{"compound": "Li3Cr2Os3O12", "space_group": "R3", "method": "r2SCAN", "maximum local moment m_max [μ_B]": 2.27, "net magnetization [T]": 0.18}
{"compound": "Fe₅O₇", "space_group": "Cm, no. 8", "method": "r2SCAN+U", "remark": "the magnetic order is undecided", "maximum local moment m_max [μ_B]": 3.92, "net magnetization [T]": 0.40, "energy of the lowest non-ferromagnetic order relative to the ferromagnetic state [meV per magnetic atom]": -116}
{"compound": "LiCoO2", "space_group": "Pna21", "method": "r2SCAN", "maximum local moment m_max [μ_B]": 2.60, "net magnetization [T]": 0.00, "energy of the lowest non-ferromagnetic order relative to the ferromagnetic state [meV per magnetic atom]": -172}
{"compound": "Na2MnS2", "space_group": "Ibam", "method": "PBE", "maximum local moment m_max [μ_B]": 3.59, "net magnetization [T]": 0.00, "energy of the lowest non-ferromagnetic order relative to the ferromagnetic state [meV per magnetic atom]": -445}
{"compound": "BaBiRuO₅", "space_group": "C2/c, no. 15", "method": "r2SCAN", "maximum local moment m_max [μ_B]": 1.49, "net magnetization [T]": 0.00, "energy of the lowest non-ferromagnetic order relative to the ferromagnetic state [meV per magnetic atom]": -44.1}
{"compound": "GdOsB₂", "space_group": "Pnma, no. 62", "method": "PBE", "maximum local moment m_max [μ_B]": 6.86, "net magnetization [T]": 1.56, "Fermi-level spin polarization magnitude [%]": 2, "energy of the lowest non-ferromagnetic order relative to the ferromagnetic state [meV per magnetic atom]": 9}
{"compound": "Mn₃N₂", "space_group": "P6₃/mmc, no. 194", "method": "r2SCAN", "maximum local moment m_max [μ_B]": 3.54, "net magnetization [T]": 0.00, "Fermi-level spin polarization magnitude [%]": 0.0, "energy of the lowest non-ferromagnetic order relative to the ferromagnetic state [meV per magnetic atom]": -454, "experimental value": "Mn3N2 (I4/mmm): ordered moment 3.4 μB (for Mn, 11 K, neutron powder diffraction)"}
{"compound": "YbBeSi", "space_group": "P6₃/mmc, no. 194", "method": "r2SCAN", "maximum local moment m_max [μ_B]": 0.28, "net magnetization [T]": 0.00, "Fermi-level spin polarization magnitude [%]": 84}
{"compound": "ZnV2O4", "space_group": "Fd-3m", "method": "r2SCAN", "maximum local moment m_max [μ_B]": 1.46, "experimental value": "ordered moment 0.8 μB (for V)"}
{"compound": "GdNiGe₂", "space_group": "Cmcm, no. 63", "method": "r2SCAN", "maximum local moment m_max [μ_B]": 7.09, "net magnetization [T]": 0.00, "Fermi-level spin polarization magnitude [%]": 0.0, "energy of the lowest non-ferromagnetic order relative to the ferromagnetic state [meV per magnetic atom]": -9}
{"compound": "CaYCrO₄", "space_group": "Aem2, no. 39", "method": "r2SCAN+U", "maximum local moment m_max [μ_B]": 2.31, "net magnetization [T]": 0.00, "energy of the lowest non-ferromagnetic order relative to the ferromagnetic state [meV per magnetic atom]": -67}
{"compound": "Yb₂FeP₂", "space_group": "P6₃/mmc, no. 194", "method": "r2SCAN", "maximum local moment m_max [μ_B]": 2.61, "net magnetization [T]": 0.00, "Fermi-level spin polarization magnitude [%]": 0.0, "energy of the lowest non-ferromagnetic order relative to the ferromagnetic state [meV per magnetic atom]": -45.5}
{"compound": "V4O4Cl", "space_group": "Pmmn", "method": "r2SCAN+rVV10", "maximum local moment m_max [μ_B]": 1.95, "net magnetization [T]": 0.00, "Fermi-level spin polarization magnitude [%]": 0.0, "energy of the lowest non-ferromagnetic order relative to the ferromagnetic state [meV per magnetic atom]": -311}
{"compound": "KNaCoO₃", "space_group": "P2₁, no. 4", "method": "r2SCAN+U", "maximum local moment m_max [μ_B]": 2.88, "net magnetization [T]": 0.00, "energy of the lowest non-ferromagnetic order relative to the ferromagnetic state [meV per magnetic atom]": -237}
{"compound": "Y₁₁Sc₂Ni₆", "space_group": "Cm, no. 8", "method": "r2SCAN", "maximum local moment m_max [μ_B]": 0.99, "net magnetization [T]": 0.06, "Fermi-level spin polarization magnitude [%]": 38, "energy of the lowest non-ferromagnetic order relative to the ferromagnetic state [meV per magnetic atom]": 14}
{"compound": "TmMn4Ge2", "space_group": "Cmmm", "method": "r2SCAN", "remark": "4f moments left out", "maximum local moment m_max [μ_B]": 3.72, "net magnetization [T]": 0.00, "Fermi-level spin polarization magnitude [%]": 0.0}
{"compound": "NiVO(PO4)", "space_group": "C2/c", "method": "r2SCAN+U", "maximum local moment m_max [μ_B]": 1.72, "net magnetization [T]": 0.53, "energy of the lowest non-ferromagnetic order relative to the ferromagnetic state [meV per magnetic atom]": 7}
{"compound": "K₂LiCuF₆", "space_group": "Fm3̄m, no. 225", "method": "r2SCAN", "maximum local moment m_max [μ_B]": 1.22, "net magnetization [T]": 0.00, "energy of the lowest non-ferromagnetic order relative to the ferromagnetic state [meV per magnetic atom]": -6}
{"compound": "UPtSb", "space_group": "Imm2, no. 44", "method": "PBE", "maximum local moment m_max [μ_B]": 2.32, "net magnetization [T]": 0.00, "Fermi-level spin polarization magnitude [%]": 0.0, "energy of the lowest non-ferromagnetic order relative to the ferromagnetic state [meV per magnetic atom]": -45}
{"compound": "MgCoCl₄", "space_group": "P2/m, no. 10", "method": "r2SCAN+U", "maximum local moment m_max [μ_B]": 2.68, "net magnetization [T]": 0.00, "energy of the lowest non-ferromagnetic order relative to the ferromagnetic state [meV per magnetic atom]": -1}
{"compound": "Eu₂HF₃", "space_group": "P2₁/m, no. 11", "method": "r2SCAN", "remark": "the magnetic order is undecided", "maximum local moment m_max [μ_B]": 6.73, "net magnetization [T]": 1.85, "energy of the lowest non-ferromagnetic order relative to the ferromagnetic state [meV per magnetic atom]": 0.0}
{"compound": "Rb₂Sr₂Ir₂O₉", "space_group": "P3, no. 143", "method": "r2SCAN", "maximum local moment m_max [μ_B]": 1.00, "net magnetization [T]": 0.00, "energy of the lowest non-ferromagnetic order relative to the ferromagnetic state [meV per magnetic atom]": -84}
{"compound": "RbMo2Br7", "space_group": "C2", "method": "r2SCAN+rVV10", "maximum local moment m_max [μ_B]": 1.86, "net magnetization [T]": 0.00}
{"compound": "CaNi₃CoO₈", "space_group": "C2/m, no. 12", "method": "r2SCAN+U", "maximum local moment m_max [μ_B]": 0.93, "net magnetization [T]": 0.08, "energy of the lowest non-ferromagnetic order relative to the ferromagnetic state [meV per magnetic atom]": 140}